{"compound": "ordered CaSn0.5Ge1.5Te3", "space_group": "#6", "method": "hybrid DFT (HSE06)", "calculated energy band gap [eV]": 1.22}
{"compound": "CsAgO2", "space_group": "#63", "method": "G0W0 with spin-orbit coupling", "calculated energy band gap [eV]": 3.38}
{"compound": "Ba(N3)Cl", "space_group": "#11", "method": "hybrid DFT (HSE06)", "calculated energy band gap [eV]": 5.41}
{"compound": "Mn2ZnAs2", "space_group": "#137", "method": "hybrid DFT (HSE06)", "calculated energy band gap [eV]": 1.30}
{"compound": "CsSrI3", "space_group": "Pnma", "method": "r2SCAN+rVV10", "calculated energy band gap [eV]": 4.07}
{"compound": "CsNaPdP2", "space_group": "#63", "method": "HSE06 with spin-orbit coupling", "calculated energy band gap [eV]": 1.39}
{"compound": "CsNbS2", "space_group": "#194", "method": "hybrid DFT (HSE06)", "calculated energy band gap [eV]": 0.43}
{"compound": "beta-zirconium diiodide", "method": "hybrid DFT (HSE06)", "calculated energy band gap [eV]": 0.67, "experiment": "band gap = 0.1 eV (β (WTe2 type), approximate, electrical)"}
{"compound": "cubic NiP2", "space_group": "Pa-3", "method": "r2SCAN+rVV10", "calculated energy band gap [eV]": 0.00, "experiment": "NiP2 (C2/c): optical gap = 0.73 eV (298 K)"}
{"compound": "Cd(OH)2", "space_group": "P-3m1", "method": "hybrid DFT (HSE06)", "calculated energy band gap [eV]": 3.43, "experiment": "Cd(OH)2 (P-3m1): band gap = 4.45 eV (nanostructure, 40 nm, optical absorption)"}
{"compound": "KAcNb2O7", "space_group": "#36", "method": "DFT (r2SCAN)", "calculated energy band gap [eV]": 2.75}
{"compound": "NaThMnH6", "space_group": "F-43m", "method": "DD-r2SCANH with spin-orbit coupling", "calculated energy band gap [eV]": 3.27}